First-principles data

Measurements on Sr2NiReO6 (I4/m) find a volume of 12.17 Å³/atom (diffraction). Within GGA-PBEsol, Sr2NiReO6 in Fm-3m, no. 225 is found to have an atomic volume of 12 Å3/atom. In the lab, NpCl3 (P63/m) shows a volume of 25.36 Å³/atom (diffraction). Within GGA-PBEsol, NpCl3 in P63/m is found to have an atomic volume of 24 Å3/atom. Within SevenNet-0 (machine-learned potential), Al2Ga3N3As2 in C2, no. 5 (biaxially strained by -1.5% in the (001) plane) is found to have an atomic volume of 15 Å3/atom. MnPtPdZn in F-43m, no. 216 (at 4 gigapascals) was studied in CHGNet 0.3.0 (machine-learned potential), where its atomic volume equals 14 Å3/atom. Experiment gives RhSn (P213) a volume of 16.92 Å³/atom (diffraction). RhSn in Pnma, no. 62 was studied in GGA-PBEsol, where its atomic volume equals 18 Å3/atom. MgLa2TaO6 in R-3, no. 148 was studied in PET-MAD-S 1.6 (machine-learned potential), where its atomic volume equals 13 Å3/atom. Within PET-OMAD-S+D3(BJ) (machine-learned potential), ordered Ga0.5Al2.5P2N in Cm, no. 8 is found to have an atomic volume of 16 Å3/atom. Within GGA-PBEsol, LaMn2Sn2 in I4/mmm, no. 139 is found to have an atomic volume of 22 Å3/atom. K4CuCl5 in R3m, no. 160 was studied in MACE-MPA-0 (machine-learned potential), where its atomic volume equals 38 Å3/atom. NaCl3 (sodium trichloride) in R-3m, no. 166 was studied in PBEsol+D3(BJ), where its atomic volume equals 27 Å3/atom. SrMg2Ti2O7 in Cm, no. 8 (Cm configuration, 50% heteroatomic pairs) was studied in HSE, where its atomic volume equals 11 Å3/atom. Within r2SCAN-L, LuGa2Al2 in I4/mmm, no. 139 (biaxially strained by -1% in the (001) plane) is found to have an atomic volume of 18 Å3/atom. Measurements on C6H4S4 (P21/c) at ambient pressure find a volume of 13.96 Å³/atom (150 K, diffraction). C6H4S4 in P2_1/c, no. 14 (at 4.5 gigapascals) was studied in rVV10, where its atomic volume equals 11 Å3/atom. In experiments on IrSi (Pnma), the volume is 13.99 Å³/atom (diffraction). IrSi (iridium monosilicide) in Pmmn, no. 59 was studied in GGA-PBEsol, where its atomic volume equals 13 Å3/atom. Rh4PtNi in Pm was studied in MACE-MPA-0 (machine-learned potential), where its atomic volume equals 14 Å3/atom. Within HSE, Th2NAsO in P1 is found to have an atomic volume of 20 Å3/atom. Within r²SCAN, Cr2Ru in Fd-3m, no. 227 is found to have an atomic volume of 12 Å3/atom. Ag2CdGeS3Te in P1 was studied in PET-OMAD-S (machine-learned potential), where its atomic volume equals 24 Å3/atom. Within rigid-ion Morse (force field), ZrTi3O8 in Pm is found to have an atomic volume of 12 Å3/atom. Within MACE-MPA-0 (machine-learned potential), Co7Ni3 in C2/m, no. 12 is found to have an atomic volume of 11 Å3/atom. Within PET-OMat-S (machine-learned potential), SnPbS2 in Pmmm, no. 47 is found to have an atomic volume of 26 Å3/atom. ordered Cd0.2Hg0.8Se in I-4, no. 82 was studied in Stillinger-Weber (force field), where its atomic volume equals 28 Å3/atom. Cu2SiS3 in Imm2, no. 44 was studied in GGA-PBEsol, where its atomic volume equals 17 Å3/atom. In experiments on ZrPt3 (Pm-3m), the volume is 15.88 Å³/atom (diffraction). ZrPt3 in I4/mmm, no. 139 was studied in LDA, where its atomic volume equals 16 Å3/atom.